How well do first-principles methods describe C16H8F4I2N4 (P-1)?

Volume
- experiment: 13.42 Å³/atom (100 K, diffraction)
- calculated, r2SCAN+rVV10: 12.13 Å³/atom